We ran PBEsol on the (001) face of stishovite (silicon dioxide) (4.0 Å thick layer) and found that its calculated band gap is 2.1 eV. As measured, bulk SiO2 (P42/mnm) has an optical gap of 8.75 eV (single crystal, 290 K, optical absorption threshold).
We ran PBEsol on ordered Ta$_{0.5}$Nb$_{0.5}$C (P4/mmm) and found that its bulk modulus is 333 GPa.
We ran LDA on Se$_\text{Te}$ in LiSbTe$_{2}$ (P-42$_{1}$m) (on 1 of 16 sublattice sites) (remark: doubtful: it includes the strain energy of another functional's geometry) and found that its substitution energy is -0.4 eV.
We ran HSE06@PBE on ordered In$_{0.5}$Ga$_{0.5}$N (11-20) (P3m1) (5.0 Å thick layer) and found that its ionization energy is 6.1 eV.
When Sn$_{2}$GeSiO$_{8}$ (C2) is calculated with r2SCAN+D3(BJ)-ATM, the electron effective mass is 0.48 electron masses.
We ran PBEsol on Hf2ZrTiO8 (C222) and found that its lattice constant a is 5.552 Å, its lattice constant b is 10.32 Å, its lattice constant c is 5.561 Å, its density is 6.507 g/cm³, its mean distance to the nearest neighbour is 2.000 Å and its mean distance from Hf to its 6 nearest neighbours is 2.063 Å.
When Pd$_{3}$Ni (001) (C2/c) (4.4 Å thick layer) is calculated with vdW-DF-cx (remark: doubtful: it includes the strain energy of another functional's geometry), the surface energy is 2.0 J/m².
We ran PBEsol on ordered AlSb$_{0.75}$P$_{0.25}$ (P-43m) and found that its density is 3.921 g/cm³, its mean distance to the nearest neighbour is 2.514 Å, its lattice constant a is 5.977 Å and its mean distance from Sb to its 4 nearest neighbours is 2.642 Å.
We ran r2SCAN on Ta$_{2}$NbVN$_{4}$ (Amm2) and found that its mean distance from V to its 6 nearest neighbours is 2.168 Å.
We ran rev-vdW-DF2 on neutral Se$_\text{Mo}$ (site 3 of 4) in Mo$_{4}$S$_{3}$Se$_{4}$Te (P3m1) (36-site supercell) and found that its mean outward shift of the defect site's first shell of neighbours is 0.150 Å and its largest shift of a host atom is 0.217 Å.
We ran PET-OMAD-S (machine-learned potential) on ordered In$_{0.8}$Al$_{0.2}$P (I-4) and found that its lowest optical phonon at the zone centre (negative if imaginary) is 73.28 cm⁻¹.
When Hf$_{2}$ZrSnO$_{8}$ (I-42m) is calculated with SevenNet-0 (machine-learned potential) (remark: doubtful: the cell and its end members may not have kept one structure), the energy of mixing from HfZrO4 and HfSnO4 in the P-4m2 structure is -12.70 meV/atom.
We ran PBEsol on kalsilite (KAlSiO4) (P63) and found that its calculated widest gap near the Fermi level is 4.529 eV and its calculated gap between filled and empty levels is 4.529 eV.
When a sheet of InGaTe2 is calculated with r2SCAN, the formation energy is -0.4 eV per atom.
We ran r2SCAN+D3(BJ) on neutral V$_\text{Bi}$ (site 3 of 3) in nevskite (bismuth monoselenide) (36-site supercell) and found that its mean outward shift of the defect site's first shell of neighbours is 0.131 Å and its largest shift of a host atom is 0.211 Å.
When a 2D sheet of BiSb$_{3}$Se$_{2}$Te$_{4}$ (Cm) (1 layer thick) is calculated with RPBE+D3, the electron effective mass is 0.10 electron masses.